{"compound": "TaNi2S3", "space_group": "P21/m", "method": "r2SCAN+D3(BJ)", "lattice constant a [Å]": 6.482, "lattice constant b [Å]": 3.451, "lattice constant c [Å]": 9.187, "density [g/cm³]": 6.483, "mean distance to the nearest neighbour [Å]": 2.251, "β of the conventional cell [°]": 100.4}
{"compound": "ordered Hg0.25Zn0.75S0.75Te0.25", "space_group": "No. 160", "system": "neutral V_S defect (site 3 of 3), 32-atom cell", "method": "r²SCAN", "largest spin moment on one atom [μB]": 0.000}
{"compound": "intermetallic Ti2NbCo", "space_group": "No. 65", "method": "GGA-PBEsol", "elastic Debye temperature [K]": 339.2}
{"compound": "intermetallic TaSn2", "space_group": "No. 70", "method": "r²SCAN", "volume [Å³/atom]": 22.3, "lab value": "volume 22.04 Å³/atom (diffraction)"}
{"compound": "intermetallic Pd2Au5Ag2", "space_group": "No. 12", "system": "(100) surface, 8.5 Å film", "method": "HISS", "density of states within about 0.2 eV of the Fermi level [states/eV per atom]": 0.188}
{"compound": "Gd2AgZn", "space_group": "P4/mmm", "system": "(110) surface, 5.1 Å film", "method": "r²SCAN", "remark": "doubtful: it includes the strain energy of another functional's geometry", "surface energy [J/m2]": 1.02}
{"compound": "ordered Mg0.25Cd0.75Te0.5Se0.5", "space_group": "No. 35", "method": "r²SCAN", "volume [Å³/atom]": 31.4}
{"compound": "HfTiSb", "space_group": "P4/nmm", "system": "neutral Ti vacancy, 24-atom cell", "method": "HSE06", "density of states within about 0.4 eV of the Fermi level [states/eV per atom]": 0.463}
{"compound": "ordered Hf0.2Ti0.8C", "space_group": "No. 166", "method": "HSE06", "density of states within about 0.4 eV of the Fermi level [states/eV per atom]": 0.102}
{"compound": "YFBr2", "space_group": "No. 71", "system": "two-dimensional (2D) nanosheet, 4 layers", "method": "r2SCAN+D3(BJ)", "cleavage energy [J/m2]": 0.18}
{"compound": "intermetallic Ru3GaAl2", "space_group": "No. 65", "method": "GGA-PBEsol", "density of states within about 0.2 eV of the Fermi level [states/eV per atom]": 0.803, "shear modulus (Hill average) [GPa]": 113.0, "Young's modulus (Hill average) [GPa]": 290.2, "Poisson's ratio (Hill average)": 0.284, "longitudinal speed of sound in a polycrystal [km/s]": 6.474, "transverse speed of sound in a polycrystal [km/s]": 3.558}
{"compound": "SrZn2As2", "system": "(100) film, about 8 Å thick (on the ordered crystal's own axes), with Bi for the outermost As", "method": "r²SCAN", "density of states within about 0.2 eV of the Fermi level [states/eV per atom]": 0.393}
{"compound": "Ni3S2", "space_group": "R32", "method": "r²SCAN", "density of states within about 0.2 eV of the Fermi level [states/eV per atom]": 0.400}
{"compound": "zirconium tantalum iridium silicide ZrTaIr2Si2", "space_group": "No. 11", "system": "Al_Si defect (9-fold site), 1 in 8", "method": "GGA-PBEsol", "density of states within about 0.4 eV of the Fermi level [states/eV per atom]": 0.505}
{"compound": "Hf2CSb", "space_group": "No. 194", "system": "neutral V_Hf defect, 32-atom cell", "method": "HSE06", "density of states within about 0.4 eV of the Fermi level [states/eV per atom]": 0.386}
{"compound": "delafossite copper aluminum dioxide", "space_group": "No. 166", "system": "Ag_Cu defect, 1 in 16", "method": "MS1", "remark": "doubtful: it includes the strain energy of another functional's geometry", "substitution energy [eV]": 0.55}